DFT results

We ran r2SCAN on alpha-Al$_2$O$_3$ (no spin) and found that its formation energy from the elements is -3.31 eV per atom. In the lab, Al2O3 (R-3c) shows a formation enthalpy of -1675 kJ/mol (298.15 K).
We ran r²SCAN+rVV10 on CdAl$_2$Sb$_2$Te (space group P3m1, no. 156) and found that its formation energy from the elements is -0.32 eV per atom.
We ran r2SCAN on Sm$_2$Cu$_5$Al$_5$ (space group Pmmm, no. 47) and found that its formation energy from the elements is -0.48 eV per atom.
We ran r²SCAN+rVV10 on Sr$_2$FeTaO$_6$ (space group C2/m, no. 12) and found that its formation energy from the elements is -3.01 eV per atom.
We ran r²SCAN+rVV10 on CsLa$_2$CuSe$_4$ (space group Cmcm, no. 63) and found that its formation energy from the elements is -1.83 eV per atom.
When TiP-type HfP is calculated with r2SCAN, the formation energy from the elements is -1.44 eV per atom.
We ran r2SCAN on Co8Ni23Os (space group P4/mmm) and found that its formation energy from the elements is 0.04 eV per atom.
We ran r2SCAN on ScInSn (space group I41/amd) and found that its formation energy from the elements is -0.47 eV per atom.